With PBE, we obtain for the (100) surface of orthorhombic PdPtSi₂ (space group Pmn2₁) (film thickness 5.3 Å) (remark: doubtful: it includes the strain energy of another functional's geometry) a surface energy of 1.4 J/m². Calculations on a sheet of trigonal SnGe₂S₃Se₃ (space group P31m) (1 layer thick) with r2SCAN+rVV10 (remark: doubtful) yield a conduction band minimum below the vacuum level of 5.4 eV. Calculations on the (010) surface of orthorhombic NbTiSi₄ (space group Amm2) (film thickness 7.0 Å) with PBE yield an electron work function of 4.7 eV. Calculations on the (010) surface of orthorhombic Pd₂SiGe (space group Pmc2₁) (film thickness 12.3 Å) with r2SCAN yield a DOS within ~0.2 eV of E_F of 0.402 states/eV per atom. With PBE, we obtain for the (100) surface of monoclinic Ti₂GeSi₃ (space group C2) (film thickness 4.2 Å) an electron work function of 4.1 eV. Experimentally, the (110) surface of ZnSe (F-43m) has an ionisation energy of 6.82 eV ((110) face). Calculations on the (110) surface of cubic zinc(II) selenide (film thickness 15.9 Å) with PBE+D3 yield a valence band maximum below the vacuum level of 5.8 eV. Calculations on the neutral nitrogen vacancy (next to 3 Ga and 1 In) in trigonal GaInN₂ (space group P3m1) (36-atom supercell, elemental reference states) with PBEsol yield a formation energy E_f of 2.6 eV. With WC, we obtain for θ-tantalum mononitride (space group P-6m2) a DOS within ~0.2 eV of E_F of 0.036 states/eV per atom.